| crystal | space group | system | theory | remark | result | experimental value |
|---|---|---|---|---|---|---|
| HfSnO₄ (hafnium tin oxide) | P2₁/m, No. 11 | - | GGA-PBE | - | density ρ 8.345 g/cm^3; mean NN distance 2.052 Å; lattice constant a 6.059 Å; unit-cell edge length b 3.481 Å; lattice constant c 7.307 Å; lattice parameter β (conventional cell) 111.1 deg | - |
| HfPtS4 | P2/m | - | PBE+D3(BJ) | - | density ρ 7.012 g/cm^3; mean NN distance 2.446 Å; lattice constant a 5.622 Å; unit-cell edge length b 3.596 Å; lattice constant c 5.883 Å; lattice parameter β (conventional cell) 92.22 deg | - |
| intermetallic TaCu | Pm3̄m, No. 221 | initial space group P4/mmm | r²SCAN | - | density ρ 13.63 g/cm^3; mean NN distance 2.684 Å; lattice constant a 3.100 Å; minimum nearest-neighbour distance for Cu 2.684 Å | - |
| GeO₂ | I4₁/amd, No. 141 | - | DFT-LDA | - | density ρ 5.653 g/cm^3; mean NN distance 1.866 Å; lattice constant a 3.690 Å; lattice constant c 9.031 Å; average Ge-site bond length (6 nearest neighbors) 1.879 Å | GeO2 (phase not stated): density 4.228 g/cm³ (298 K) |
| ZnAl7 | P4/mmm | - | GGA-PBEsol | - | density ρ 3.302 g/cm^3; mean NN distance 2.819 Å; lattice constant a 5.665 Å; lattice constant c 3.984 Å; average Zn-site bond length (12 nearest neighbors) 2.821 Å | - |
| chalcopyrite CuAlSe2 | I-42d | - | r²SCAN | - | density ρ 4.775 g/cm^3; mean NN distance 2.407 Å; lattice constant a 5.595 Å; lattice constant c 11.04 Å; average Al-site bond length (4 nearest neighbors) 2.402 Å | density 4.7 g/cm³ (chalcopyrite), a = 5.604 Å |
| CrCoB₂ (chromium cobalt boride) | Pmn2₁, No. 31 | - | GGA-PBEsol | - | density ρ 6.965 g/cm^3; mean NN distance 1.944 Å; lattice constant a 2.941 Å; unit-cell edge length b 5.335 Å; lattice constant c 4.028 Å; average Cr-site bond length (7 nearest neighbors) 2.180 Å | - |
| vacancy-ordered double perovskite Cs₂TeCl₆ | - | - | GGA-PBEsol | - | density ρ 3.545 g/cm^3; mean NN distance 2.806 Å; lattice constant a 10.43 Å; average distance from the Cl site to its first coordination shell 2.554 Å | density 3.51 g/cm³ (cubic), a = 10.447 Å (cubic, X-ray diffraction) |
| In2B2P3Sb | Cmm2 | - | GGA-PBEsol | - | density ρ 5.043 g/cm^3; mean NN distance 2.160 Å; lattice constant a 6.492 Å; unit-cell edge length b 7.505 Å; lattice constant c 6.298 Å; average B-site bond length (4 nearest neighbors) 2.078 Å | - |
| HgZnTe₂ (mercury zinc telluride) | P4̄m2, No. 115 | - | GGA-PBEsol | - | density ρ 6.956 g/cm^3; mean NN distance 2.687 Å; lattice constant a 4.441 Å; lattice constant c 6.307 Å; average Hg-site bond length (4 nearest neighbors) 2.804 Å | - |
| graphane (CH) | P3̄m1, No. 164 | - | r2SCAN+rVV10 | - | density ρ 1.712 g/cm^3; mean NN distance 1.107 Å; lattice constant a 2.526 Å; lattice constant c 4.569 Å; average distance from the C site to its first coordination shell 1.107 Å | - |
| Al₆PN₅ | P31m, No. 157 | - | GGA-PBEsol | - | density ρ 3.103 g/cm^3; mean NN distance 1.931 Å; lattice constant a 5.605 Å; lattice constant c 5.170 Å; average distance from the Al site to its first coordination shell 1.939 Å | - |
| Zn₃Pb₅O₈ (zinc lead oxide) | P4mm, No. 99 | - | PBE+D3(BJ) | - | density ρ 7.734 g/cm^3; mean NN distance 2.200 Å; lattice constant a 4.009 Å; lattice constant c 18.17 Å; average Pb-site bond length (4 nearest neighbors) 2.337 Å | - |
| intermetallic FeAg | P4/mmm, No. 123 | - | GGA-PBE | - | density ρ 9.038 g/cm^3; mean NN distance 2.721 Å; lattice constant a 2.721 Å; lattice constant c 4.062 Å; average Ag-site bond length (12 nearest neighbors) 2.772 Å | - |
| ZnSnN₂ (zinc tin nitride) | R3m, No. 160 | - | GGA-PBE | - | density ρ 6.255 g/cm^3; mean NN distance 2.065 Å; lattice constant a 3.425 Å; lattice constant c 16.63 Å; average distance from the Sn site to its first coordination shell 2.036 Å | - |
| MgCu₂ZnO₄ (magnesium copper zinc oxide) | Pmmm, No. 47 | - | r²SCAN | - | density ρ 6.231 g/cm^3; mean NN distance 2.091 Å; lattice constant a 2.992 Å; unit-cell edge length b 4.186 Å; lattice constant c 5.974 Å; average Cu-site bond length (6 nearest neighbors) 2.107 Å | - |
| PbZrO₃ (lead zirconium oxide) | Pnma, No. 62 | - | GGA-PBEsol | - | density ρ 8.270 g/cm^3; mean NN distance 2.184 Å; lattice constant a 5.828 Å; unit-cell edge length b 8.219 Å; lattice constant c 5.809 Å; minimum nearest-neighbour distance for Pb 2.526 Å | PbZrO3 (Pbam): density 8.3 g/cm³ |
| Mg₄SSeTe₂ | P4̄2m, No. 111 | - | r²SCAN | - | density ρ 3.353 g/cm^3; mean NN distance 2.580 Å; lattice constant a 6.139 Å; lattice constant c 6.091 Å; average Mg-site bond length (4 nearest neighbors) 2.656 Å | - |
| NiMn₂S₄ (nickel manganese sulfide) | Fd3̄m, No. 227 | - | GGA-PBEsol | - | density ρ 4.730 g/cm^3; mean NN distance 2.178 Å; lattice constant a 9.411 Å; average Mn-site bond length (6 nearest neighbors) 2.301 Å | - |
| BaZn₂F₆ (barium zinc fluoride) | P3̄m1, No. 164 | - | GGA-PBEsol | - | density ρ 5.149 g/cm^3; mean NN distance 2.111 Å; lattice constant a 4.039 Å; lattice constant c 17.44 Å; average Zn-site bond length (8 nearest neighbors) 2.277 Å | - |
| Al₃As₂Sb | I4̄m2, No. 119 | - | GGA-PBEsol | - | density ρ 3.911 g/cm^3; mean NN distance 2.509 Å; lattice constant a 4.137 Å; lattice constant c 17.49 Å; average Al-site bond length (4 nearest neighbors) 2.532 Å | - |
| cubic perovskite CsPbF₃ | - | - | GGA-PBEsol | - | density ρ 5.951 g/cm^3; mean NN distance 2.601 Å; lattice constant a 4.803 Å; average Pb-site bond length (6 nearest neighbors) 2.402 Å | density 6 g/cm³, a = 4.8 Å (diffraction) |
| GaTaSe4 | Cmmm | - | GGA-PBE | - | density ρ 6.355 g/cm^3; mean NN distance 2.535 Å; lattice constant a 8.600 Å; unit-cell edge length b 9.350 Å; lattice constant c 3.682 Å; average Ga-site bond length (6 nearest neighbors) 2.629 Å | - |
| Sr₂TiRuO₆ (strontium titanium ruthenium oxide) | P4/mcc, No. 124 | - | GGA-PBE | - | density ρ 5.695 g/cm^3; mean NN distance 2.106 Å; lattice constant a 5.610 Å; lattice constant c 7.786 Å | - |
| wurtzite InAs | - | - | GGA-PBEsol | - | density ρ 5.580 g/cm^3; mean NN distance 2.635 Å; lattice constant a 4.297 Å; lattice constant c 7.062 Å; average As-site bond length (4 nearest neighbors) 2.637 Å | a = 4.274 Å (wurtzite); InAs (F-43m): density 5.68 g/cm³ (300 K) |
| TiSiO₄ | I4̄, No. 82 | - | GGA-PBE | - | density ρ 1.850 g/cm^3; mean NN distance 1.662 Å; lattice constant a 5.622 Å; lattice constant c 7.951 Å; average Ti-site bond length (4 nearest neighbors) 1.810 Å | - |
| intermetallic HfW | Pm3̄m, No. 221 | biaxially strained by +2.4% in the (110) plane | GGA-PBEsol | - | density ρ 16.51 g/cm^3; mean NN distance 2.824 Å; minimum distance from Hf to its nearest neighbors 2.824 Å; longest Hf bond length in the first coordination shell 2.921 Å; out-of-plane strain ε⊥ for the (110) orientation -2.777 % | - |
| gray As | - | - | PBE+D3(BJ) | - | density ρ 5.959 g/cm^3; mean NN distance 2.535 Å; lattice constant a 3.785 Å; lattice constant c 10.10 Å; minimum nearest-neighbour distance for As 2.535 Å | density 5778 kg/m³ (α, 299 K), a = 3.76, c = 10.441 Å (4 K, diffraction) |
| Mn₃S₄ (manganese sulfide) | Fd3̄m, No. 227 | - | GGA-PBE | not the ground state | density ρ 3.747 g/cm^3; mean NN distance 2.379 Å; lattice constant a 10.13 Å; average distance from the Mn site to its first coordination shell 2.420 Å | - |
| Sn₆SiC₅ | Cm, No. 8 | - | r²SCAN | - | density ρ 5.943 g/cm^3; mean NN distance 2.006 Å; lattice constant a 14.48 Å; unit-cell edge length b 3.264 Å; lattice constant c 10.48 Å; lattice parameter β (conventional cell) 115.4 deg | - |
| hcp Zn | P6₃/mmc, No. 194 | - | GGA-PBEsol | - | density ρ 7.549 g/cm^3; mean NN distance 2.584 Å; lattice constant a 2.584 Å; lattice constant c 4.972 Å; average Zn-site bond length (12 nearest neighbors) 2.742 Å | density 7.14 g/cm³ (distorted hcp, 298 K), a = 2.665, c = 4.947 Å (293 K) |
| Mg₂SnGeO₆ | R3, No. 146 | - | GGA-PBEsol | - | density ρ 5.378 g/cm^3; mean NN distance 1.955 Å; lattice constant a 5.134 Å; lattice constant c 13.63 Å; average Mg-site bond length (6 nearest neighbors) 2.091 Å | - |